Simulation summary

compound, space group, case, method, remark, result, experimental value
Ti2MnPt2CuAl2, "P-4m2, no. 115", "Si_Al center, 1 of 8 replaced", HSE06, -, substitution energy 0.87 eV, -
Pb8S3Se3Te2, "Pm, no. 6", "neutral V_Pb center (site 3 of 8), supercell of 32 atoms", r2SCAN+rVV10, -, calculated widest gap near the Fermi level 0.752 eV; calculated gap between filled and empty levels 0.000 eV, -
Ag2Cu5Al5, P3m1, "Au substituting for Ag (next to 9 Ag and 3 Cu), 1 in 8", MACE-MPA-0 (machine-learned potential), -, substitution energy -0.24 eV, -
ordered MgZr0.5Ti0.5, -, "(110)-oriented film, roughly 8 Å in thickness, outermost Mg sites occupied by Li", r²SCAN, "doubtful: the cells may be in different spin or electronic states, so their differences needn't come from the stated change", work function 3.14 eV, -
lanthanum platinum arsenide (LaPtAs), "P6_3/mmc, no. 194", "neutral B_i center, supercell of 24 atoms", r²SCAN, -, density of states within about 0.4 eV of the Fermi level 0.301 states/eV per atom, -
intermetallic FeCo4, "I4/m, no. 87", -, r2SCAN+rVV10, -, density of states within about 0.2 eV of the Fermi level 0.737 states/eV per atom; spin polarisation near the Fermi level -63.60 %; largest spin moment on one atom 3.002 μB, -
ordered In0.5Ga0.5Sb, "Pm, no. 6", "neutral V_In center (site 3 of 3), supercell of 24 atoms", r²SCAN, -, mean outward shift of the defect site's first shell of neighbours -0.340 Å; largest shift of a host atom 0.394 Å, -
lead hafnium zirconium oxide (Pb3HfZr2O9), "P3m1, no. 156", "Sn_Pb center (site 3 of 3), 1 of 9 replaced", WC, doubtful: it includes the strain energy of another functional's geometry, substitution energy 0.19 eV, -
intermetallic TiWNiCu, "P4mm, no. 99", -, LDA, doubtful: it includes the strain energy of another functional's geometry, formation energy -0.02 eV/atom, -
rhodium platinum germanide (RhPt2Ge4), "C2/m, no. 12", -, vdW-DF2, -, calculated band gap 0.00 eV, -
intermetallic Nb2VMo, "Fm-3m, no. 225", "(110) face, thickness t = 6.7 Å", BLYP, -, work function 3.76 eV, -
silver aluminum oxide (AgAlO2), "I-42d, no. 122", "neutral O_i center, supercell of 32 atoms", HSE06, -, calculated widest gap near the Fermi level 1.477 eV; calculated gap between filled and empty levels 0.985 eV, undoped AgAlO2 (Pna21): band gap = 2.83 eV